Calculated properties

We ran LAK on palladosilicide (palladium silicide) and found that its magnetic moment is 0.00 μB/atom.
We ran r2SCAN+D4, Reuss's bound, as under hydrostatic pressure on AgAuTe4 (P2/c) and found that its B0 is 33 GPa. In experiments on it, the bulk modulus is 41.1 GPa (low-pressure monoclinic P2/c, single crystal, 300 K, high-pressure XRD).
We ran MS2 on Fe2Ge3 (P-4c2, No. 116) and found that its calculated lowest direct bandgap is 0.64 eV.
We ran vdW-DF-cx on orthorhombic Ni4B3 and found that its ΔEf is -0.32 eV per atom. Measurements on Ni4B3 (Pnma) find a formation enthalpy of -0.2652 eV/atom (orthorhombic, 298 K).
We ran HSE06 on diamond cubic Si (Fd-3m) and found that its highest zone-center phonon frequency with LO-TO splitting is 528 cm⁻¹. As measured, it has a zone-centre LO phonon of 516 cm⁻¹ (298 K).
When LaIr2 (Fd-3m) is calculated with r2SCAN+rVV10, the cohesive energy is 7.24 eV per atom.
When LiZnP (lithium zinc phosphide) (F-43m, No. 216) is calculated with RPBE, the volume is 16.4 Å³ per atom. In experiments on LiZnP (F-43m), the volume is 16.08 Å³/atom (diffraction).
We ran r2SCAN on Fe2BP3O12 (P6_3/m, No. 176) and found that its ΔEf is -2.24 eV per atom.
When berthierite (FeSb2S4) (Pnma, No. 62) is calculated with r2SCAN+D3 (remark: D3 may have made this false), the ΔEf is -0.37 eV per atom. Measurements on it find a formation enthalpy of -256.2 kJ/mol (298.15 K, critical compilation of equilibrium and calorimetric data).
When LiI (Fm-3m) is calculated with SCAN, the cell parameter a is 6.001 Å. Experimentally, it has a = 6.012 Å (300 K).
When wurtz-stannite Li2CdGeS4 is calculated with PBE, the cell parameter a is 7.839 Å, the cell parameter along the b axis is 6.909 Å and the lattice parameter c is 6.459 Å. In experiments on it, a = 7.737, b = 6.85, c = 6.369 Å (296 K, diffraction, on the paper's own axes).
When bytízite (Cu3SbSe3) (on the r2SCAN structure) is calculated with CAM-B3LYP, the calculated lowest direct bandgap is 4.03 eV.
When TlAgSe2 (P-31m) is calculated with revPBE+D3 (remark: D3 may have made this false), the ΔEf is 0.20 eV per atom.
When UAs2 (uranium diarsenide) (P4/nmm, No. 129) is calculated with BLYP, the U spin magnetic moment ms is 1.73 Bohr magnetons. As measured, it has an ordered moment of 1.6 μB (for U, 4.2 K).
We ran rev-vdW-DF2 on IrSb3 (Im-3) and found that its longitudinal sound velocity is 4.47 km/s, its transverse sound velocity is 2.58 km/s and its θD is 289 K. Experiment gives it a longitudinal speed of sound of 4675 m/s (skutterudite, 298 K, ultrasonic), a transverse speed of sound of 2717 m/s (skutterudite, 298 K, ultrasonic) and a Debye temperature of 303 K (skutterudite).
When InVO4 (indium vanadate) (Cmcm, No. 63) is calculated with BEEF-vdW, the cell parameter a is 5.826 Å, the cell parameter along the b axis is 8.705 Å and the lattice parameter c is 6.753 Å. In the lab, it shows a = 5.758, b = 8.53, c = 6.587 Å (powder X-ray diffraction, on the paper's own axes).